Computed values

Q: What does GGA-PBEsol give for B20 NiSi (P2_13)?
A: The volume per atom is 11.1 Å³ per atom.
When NiSi (Pnma) is measured, the volume is 12.10 Å³/atom (diffraction).